Calculated properties

crystal  space group  system  method  remark  result  expt.
tetragonal Mo₅Nb₂Ta  I4/mmm  -1.5% (001) biaxial strain  HSE  -  theoretical bandgap energy 0.00 eV  -
orthorhombic Ta₃ZrSi₂  Fmm2  -  r2SCAN+SOC  -  V/N 16.7 A^3/atom  -
orthorhombic Ge₇C  Amm2  +1.6% (001) biaxial strain  r2SCAN+D3(BJ)  -  near-Fermi-level density of states (DOS, window half-width ≈ 0.2 eV) 0.104 states/eV per atom; total energy per atom referenced to zero strain 4.682 meV per atom; average in-plane normal stress (+ tensile, − compressive) 2.306 GPa  -
rhombohedral AlGa₃Zn₂O₈  R3̄m  -  B1WC  -  theoretical bandgap energy 4.43 eV  -
orthorhombic MoGeSi  Cmmm  -  r²SCAN  -  ΔH_f -0.26 eV/atom  -
tetragonal AuRh₂Ge  P4/mmm  -  GGA-PBEsol  -  near-Fermi-level density of states (DOS, window half-width ≈ 0.2 eV) 0.686 states/eV per atom; average band velocity magnitude at E_F 3.059 10⁵ m/s; stiffness matrix element C11 340.8 GPa; stiffness matrix element C12 107.4 GPa; stiffness matrix element C13 204.4 GPa; stiffness matrix element C33 231.7 GPa  -
cubic SnAgLa₂  Fm3̄m  -  rev-vdW-DF2  -  V/N 29.7 A^3/atom  -
orthorhombic AuKO₂  Cmcm  -1.5% (001) biaxial strain  optPBE-vdW  -  V/N 19.0 A^3/atom  unstrained AuKO2 (Pmmm): volume 15.75 Å³/atom (diffraction)
Ga2AsSb  P4/nmm  -  AM05  doubtful  near-Fermi-level density of states (DOS, window half-width ≈ 0.2 eV) 0.330 states/eV per atom  -
Sc2In2AlN5  R3m  -  EV93  -  average ε_∞ 8.225; n_avg (long-wavelength limit, mean over directions) 2.868; n_e − n_o -0.035  -
tetragonal TiAg₄Te₄  I4̄2m  -  GGA-PBEsol  -  lowest q = 0 optical phonon frequency ν_opt (minus sign if imaginary) 34.63 cm-1  -
tetragonal In₄CuIr  P4/mmm  -  r2SCAN+rVV10  -  near-Fermi-level density of states (DOS, window half-width ≈ 0.2 eV) 0.457 states/eV per atom  -
tetragonal MgBaCs₂I₂Br₄  I4/mmm  -  MACE-MPA-0+D3(BJ) (machine-learned potential)  -  lowest q = 0 optical phonon frequency ν_opt (minus sign if imaginary) -32.42 cm-1  -
rhombohedral Cd₃Mg₂S₃Se₂  R3m  +3% (0001) biaxial strain  PET-MAD-S 1.6+D3(BJ) (machine-learned potential)  -  V/N 26.1 A^3/atom  -
LaHAt2  P63/mmc  -  HSE06+D3  -  theoretical bandgap energy 3.61 eV  -
LiAg2Sc3O6  C2/m  -  optB88-vdW  doubtful: it includes the strain energy of another functional's geometry  ΔH_f -2.73 eV/atom  -